Calculated properties

| crystal | space group | system | experimental value | method | remark | result |
|---|---|---|---|---|---|---|
| GaP (gallium monophosphide) | P63mc, hexagonal | same cell size and shape as InP | - | GGA-PBE | - | mean nearest-neighbour (NN) spacing 2.578 angstrom; mean distance d_avg of the 4 nearest atoms from the Ga site 2.581 angstrom |
| CoNiF4 | Cmmm, orthorhombic | under biaxial strain of +2.4% in the (001) plane | - | mBJ | - | maximum site-projected spin moment 2.856 μ_B |
| PdCo2MnNi4 | P-4m2 | - | - | PET-OMat-S (machine-learned potential) | - | elastic stiffness constant C44 116.8 GPa; Poisson's ratio from the Hill-averaged bulk and shear moduli 0.280; longitudinal sound speed in the polycrystalline material 5.353 km/s; transverse sound velocity v_t of the polycrystalline aggregate 2.961 km/s; Debye temperature from elastic constants 433.8 K |
| 2H-carborundum | - | under biaxial strain of -1.5% in the (0001) plane | - | r²SCAN | - | lowest zone-centre optic mode frequency (negative when imaginary) 270.3 1/cm |
| Mg2PI | R3m, rhombohedral | - | - | PBE+D3(BJ) | - | ΔE_f -0.7 eV per atom |
| MgZnAl4O8 | F-43m, cubic | - | - | rigid-ion Morse (force field) | - | V/N 9 Å3/atom |
| BiSbSeTe2 | - | sheet, +4.5% uniaxial strain in its plane, at right angles to a shortest lattice vector, other dimensions held | - | r²SCAN | - | directional harmonic mean hole mass ⟨1/m_h*⟩⁻¹ 0.457 m₀; total energy per atom referenced to zero strain 12.86 meV/atom; σ_2D (uniaxial, tensile positive) 2.870 N/m |
| FePtNi | P3m1, trigonal | (0001) in-plane biaxial strain of -1.5%, no out-of-plane cell relaxation | - | WC | - | magnetization M 1.2 μB per atom |
| Ca3SnI8 | P3m1, trigonal | under biaxial strain of +1% in the (0001) plane | - | rev-vdW-DF2 | - | V/N 41 Å3/atom |
| HgZn2Se3 | Immm | - | - | MACE-MPA-0 (machine-learned potential) | - | ΔE_f -0.3 eV per atom |
| BaCaHf2O6 | P4/mmm, tetragonal | - | - | HSE06@PBE | - | calculated bandgap 5.4 eV |
| GeSi11 | Cm, monoclinic | - | - | GGA-PBEsol | - | V/N 20 Å3/atom |
| ZrSi7C8 | Pm, monoclinic | - | - | r²SCAN | - | total (electronic + ionic) dielectric constant 12 |
| BiSbSe2Te | - | ultrathin sheet, ε_biax = +3% in plane | - | HSE06@PBE | - | electron affinity 5.0 eV |
| Li7NbAs4 | C2/c, monoclinic | - | - | GGA-PBEsol | - | ΔE_f -0.7 eV per atom |
| LaFe3Si2 | P6/mmm, hexagonal | under biaxial strain of +2.4% in the (0001) plane | - | GGA-PBE | - | density of states within about 0.4 eV of the Fermi energy 1.020 states/eV per atom; maximum site-projected spin moment 1.566 μ_B; half-trace of the in-plane stress tensor (compression negative) 4.380 GPa |
| ZnTe (zinc telluride) | - | - | highest zone-centre phonon = 177 cm⁻¹ (zinc blende, single crystal, 300 K, off-resonance Raman) | BLYP+D3 | without LO-TO splitting | maximum zone-center phonon frequency (no LO-TO splitting) 181 1/cm |
| HfTi3O8 | Cm, monoclinic | under biaxial strain of -2% in the (100) plane | - | GGA-PBEsol | - | maximum first-shell bond length around titanium 2.332 angstrom; ε_⊥ (normal to the (100) plane) 2.417 % |
| ZrSi3O8 | Immm, orthorhombic | - | - | r²SCAN | - | volumetric mass density 4.615 g/cm^3; mean nearest-neighbour (NN) spacing 1.806 angstrom; unit-cell parameter a 5.721 angstrom; unit-cell edge length b 6.013 angstrom; c 6.349 angstrom; mean distance d_avg of the 6 nearest atoms from the Si site 1.824 angstrom |
| Nb2CSi | Pmmn, orthorhombic | under an applied pressure of 12 GPa | - | GGA-PBE | - | unit-cell parameter a 3.057 angstrom; unit-cell edge length b 4.685 angstrom; c 7.509 angstrom; volumetric mass density 6.976 g/cm^3; mean nearest-neighbour (NN) spacing 2.219 angstrom; minimum first-shell coordination distance d_min of Nb 2.096 angstrom |
| SnPtSe4 | P-3m1, trigonal | same cell size and shape as SnPtS4 | - | GGA-PBE | - | density of states within about 0.2 eV of the Fermi energy 0.197 states/eV per atom |
| Al2AsSb | P3m1 | - | - | PBE+D3(BJ) | without LO-TO splitting | maximum zone-center phonon frequency (no LO-TO splitting) 360 1/cm |
| FeCl2 (iron dichloride) | C2/m, monoclinic | - | - | rev-vdW-DF2 | not the ground state | mean distance d_avg of the 6 nearest atoms from the Fe site 2.454 angstrom |
| tetragonal Zr2Fe | - | +0.5% axial strain in the [100] direction | - | GGA-PBEsol | - | lowest zone-centre optic mode frequency (negative when imaginary) 71.46 1/cm |
| GaAl5P6 | Cm, monoclinic | -1.6% axial strain in the [010] direction | - | HSE06@PBE | - | calculated bandgap 2.2 eV |
| Cs6CuAgO2 | P-6m2, hexagonal | under biaxial strain of -0.5% in the (0001) plane | - | HSE | doubtful: the differences between the cells may be largely numerical noise or rounding | calculated E_g^dir 2.319 eV |
| SeI2 (selenium(II) iodide) | P42/mnm, tetragonal | - | - | r2SCAN+D3(BJ) | - | elastic stiffness constant C44 -0.72 GPa |
| LiMn2S4 | Fd-3m, cubic | uniaxial [110] strain of -2.25%, laterally clamped | - | GGA-PBE | - | calculated bandgap 0.0 eV |
| Hf4C3N | R-3m, rhombohedral | under biaxial strain of -1.2% in the (11-20) plane | - | GGA-PBEsol | - | density of states within about 0.2 eV of the Fermi energy 0.148 states/eV per atom; total energy per atom referenced to zero strain 6.594 meV/atom; half-trace of the in-plane stress tensor (compression negative) -7.397 GPa |
| Pb3ZrTi2O9 | Cmmm, orthorhombic | - | - | AM05 | - | calculated bandgap 2.0 eV |
| strontiofluorite (strontium difluoride) | - | under biaxial strain of -0.75% in the (001) plane | - | PET-OMat-S+D3(BJ) (machine-learned potential) | - | total energy per atom referenced to zero strain 0.753 meV/atom; half-trace of the in-plane stress tensor (compression negative) -0.996 GPa |
| CdMnS2 | C2/m, monoclinic | - | - | LDA | - | magnetization M 0.0 μB per atom |